W3SiGe5 in C2 / HISS+SOC / V/N 14 A^3/atom
ZrCoZn in Cmcm, -0.8% uniaxial strain along [001] / r2SCAN meta-GGA / electronic density of states near the Fermi level (within about 0.2 eV) 0.542 states/eV per atom / energy relative to the unstrained structure 0.475 meV per atom / uniaxial tensile stress (negative in compression) -1.312 GPa
YSc2S3 in P-3m1 / r2SCAN+SOC / V/N 19 A^3/atom
FeCo5 in P-62m / r2SCAN meta-GGA / V/N 11 A^3/atom
MnFeO2 in P4/mmm / vdW-DF-cx / net magnetic moment μ 1.7 μ_B/atom
TaRh2Ni in P4/mmm / DFT-LDA / formation energy -0.5 eV atom⁻¹
PbO2 in Pnma / r2SCAN meta-GGA / formation energy -0.9 eV atom⁻¹ [observed: PbO2 (plattnerite, P42/mnm): formation enthalpy -277.4 kJ/mol (298.15 K)]
Ta3P5 in Cmcm, +3% biaxial strain in the (010) plane, other dimensions held / HISS+SOC / electronic density of states near the Fermi level (within about 0.4 eV) 0.353 states/eV per atom / energy relative to the unstrained structure 20.77 meV per atom / avg. in-plane stress (+ = tension) 5.572 GPa
InAl2N3 in P3m1 / SevenNet-l3i5 (machine-learned potential) / frequency of the lowest Γ-point optical mode (negative values denote imaginary frequencies) 61.10 cm^-1
Ti2PdAu in Fm-3m / DFT (PBEsol) / V/N 16 A^3/atom
La2LuAlO6 in R-3 / DFT-LDA (remark: doubtful: it includes the strain energy of another functional's geometry) / formation energy -3.8 eV atom⁻¹
beta-As2Te3 in R-3m, -3% uniaxial strain along [0001] / r2SCAN+D3(BJ) / energy relative to the unstrained structure 2.331 meV per atom / uniaxial tensile stress (negative in compression) -0.915 GPa
BaRuIrAs2 in I-4m2 / DFT (PBEsol) / bulk resistivity at room temperature 47 micro-ohm cm
ZnAl2GeN4 in I-42m / RPA@r2SCAN / formation energy -1.0 eV atom⁻¹
CoSiO3 in Pmma / HSE06 hybrid DFT / maximum site-projected spin moment 2.655 μB
GeSi13 in R3m / PET-OMat-S (machine-learned potential) / C44 52.75 GPa / VRH Poisson's ratio 0.218 / HV (empirical estimate) 8.893 GPa / polycrystalline longitudinal sound velocity 8.052 km/s / transverse acoustic velocity vT in polycrystalline form 4.836 km/s / θD from elastic constants 580.8 K
NaAcSbH in P-6m2 / DFT (PBEsol) / frequency of the lowest Γ-point optical mode (negative values denote imaginary frequencies) 67.83 cm^-1
B2 ScIr / PET-OMAD-S (machine-learned potential) / VRH shear modulus G 64.04 GPa / E_Hill 170.0 GPa / C11 218.1 GPa / C12 137.0 GPa / C44 86.98 GPa / VRH Poisson's ratio 0.327
Sr4SbTe2Cl in I4/mmm, +1.2% biaxial strain in the (100) plane / DFT (PBEsol) / energy relative to the unstrained structure 2.397 meV per atom / avg. in-plane stress (+ = tension) 0.887 GPa
Zr5Zn in P4/mmm / HSE06 hybrid DFT (remark: doubtful: it includes the strain energy of another functional's geometry) / formation energy 0.0 eV atom⁻¹
Y2TeSe in R3m, -0.75% uniaxial strain along [11-20] / HSE12s / calculated Eg 0.0 eV
ZnN6 in P21/c, +0.75% uniaxial strain along [010] / DD-r2SCANH / calculated Eg 6.6 eV
Cd3HgSn4Se4 in P3m1 / r2SCAN meta-GGA / C44 8.95 GPa / VRH Poisson's ratio 0.212 / polycrystalline longitudinal sound velocity 1.934 km/s / transverse acoustic velocity vT in polycrystalline form 1.169 km/s / θD from elastic constants 125.8 K
Ru2CoNi2 in C2/m / MACE-MPA-0 (machine-learned potential) / V/N 12 A^3/atom
Sn2HfSiO6 in R3, -2% biaxial strain in the (0001) plane / r2SCAN+rVV10 / frequency of the lowest Γ-point optical mode (negative values denote imaginary frequencies) 120.5 cm^-1
Pd2Al in Cmc21 / DFT (PBEsol) / electronic density of states near the Fermi level (within about 0.2 eV) 0.350 states/eV per atom
SiC in P3m1, +1.5% uniaxial strain along [11-20] / r2SCAN meta-GGA / V/N 10 A^3/atom [observed: unstrained SiC (R3m): volume 10.33 Å³/atom (diffraction)]
Ti2C in P-3m1 / HSE06 hybrid DFT (remark: doubtful) / Fermi-surface average of vF 3.959 10⁵ m/s
SnCd4SeTe4 in R3m / HSE06 hybrid DFT / calculated Eg 1.1 eV
B5PAs2Sb2 in Imm2 / DFT (PBEsol) / VRH shear modulus G 110.7 GPa / E_Hill 258.0 GPa / VRH Poisson's ratio 0.165 / HV (empirical estimate) 16.72 GPa / polycrystalline longitudinal sound velocity 7.154 km/s
ZrSi3CGe3 in Pmm2 / r2SCAN meta-GGA / V/N 20 A^3/atom
Ra2SrHf2O7 in I4/mmm / HSE06 hybrid DFT (remark: doubtful: two programs disagree under PBEsol) / frequency of the lowest Γ-point optical mode (negative values denote imaginary frequencies) 12.80 cm^-1